According to r²SCAN, Zr27Ti26WC54 in #2 has a formation energy from the elements of -0.9 eV per atom.
According to r²SCAN, the (210) ZnAl2GeN4 surface in #31 has a γ_surf of 2.1 J m⁻².
At the r²SCAN level, the (110) zircon-type hafnium silicate surface shows a γ_surf of 1.5 J m⁻².
At the GGA-PBEsol level, Sc3OsC4 in #71 shows a mean atomic volume of 11 Å³ per atom. Experiment gives it a volume of 11.51 Å³/atom (293 K, diffraction).
At the HSE06+D3 level, tetragonal bismuth oxybromide shows a net magnetic moment μ of 0.0 Bohr magnetons per atom.
According to r2SCAN+rVV10, LaAu in #63 has a net magnetic moment μ of 0.0 Bohr magnetons per atom.
According to r2SCAN+rVV10, orthorhombic bismuth trifluoride has a formation energy from the elements of -2.7 eV per atom. In the lab, BiF3 (Pnma) shows a formation enthalpy of -899.6 kJ/mol, or -2.331 eV/atom (solution calorimetry).
According to band alignment in G0W0 (on r2SCAN's bands), the (100) BaSrInNbO6 surface in #216 has an E_vac − E_VBM at the G0W0 level of 6.37 eV and a G0W0 electron affinity of the most stable surface of 0.72 eV.
According to HSE, Cu3FeS4 in #156 has a volumetric mass density of 4.31 g/cm3 and an E_hull (compound itself excluded from the hull) of 31 meV/atom. When Cu3FeS4 (idaite) is measured, the density is 4.2 g/cm³ (specific gravity).
According to r²SCAN, the (111) TaZn2Ga surface in #123 has a γ_surf of 1.6 J m⁻².
According to derived from a search for surface states (r2SCAN), Sr2MgTeO6 in #12 (remark: may differ on a face or cut of like energy) has a fraction of the bulk semilocal band gap retained at the surface of 87 %.
According to r²SCAN, Ca3Ga2N4 in C2/c has a bulk modulus of 117 GPa.
According to optB86b-vdW, Ta5Se2 in #139 has an E_exfol of 33.7 meV/Å^2.
At the r²SCAN level, cubic perovskite thallium magnesium fluoride shows a shear modulus μ of 42 GPa and a Young's modulus of 108 GPa.
According to r²SCAN, m-Co4Al13 in #12 has a volumetric mass density of 4.09 g/cm3, an E_hull (compound itself excluded from the hull) of 5 meV/atom, an E_coh per atom of 4.20 eV per atom and a N(EF) of 0.31 per eV per atom. When CoAl3.25 (alloy) is measured, the density is 4.034 g/cm³ (X-ray).
According to r²SCAN, a neutral N vacancy in Ti3B3N in Cmcm (N-rich) has a defect formation energy of 3.7 eV.
According to r²SCAN, Ba4GaTaO8 in #65 has a formation energy from the elements of -3.0 eV per atom.
At the r²SCAN level, Be15MoO16 in #8 shows a maximum local magnetic moment of 1.98 Bohr magnetons, a volume magnetization μ0M of 0.20 T and a lowest energy among non-FM spin configurations, referenced to FM of 263 meV per magnetic atom.
According to r2SCAN+rVV10, a (210)-oriented surface of Cd3(AsO4)2 (cadmium arsenate) in #14 has a γ_surf of 0.8 J m⁻².
At the HSE level, PbGeS2 in #26 shows a theoretical VBM–CBM gap of 1.5 eV.
At the HSE level, CsLaZnS3 in #63 shows a theoretical VBM–CBM gap of 3.7 eV.
According to GGA-PBEsol, Sc8Si7O24(PO4) in Cm has a theoretical VBM–CBM gap of 0.0 eV.
According to r²SCAN, ThSnN in #129 has a mean atomic volume of 23 Å³ per atom.
According to r²SCAN, LaCo2As2 in I4/mmm has a net magnetic moment μ of 0.4 Bohr magnetons per atom. As measured, it has a saturation moment per atom of 0.2 μB (single crystal, 2 K, magnetization against field).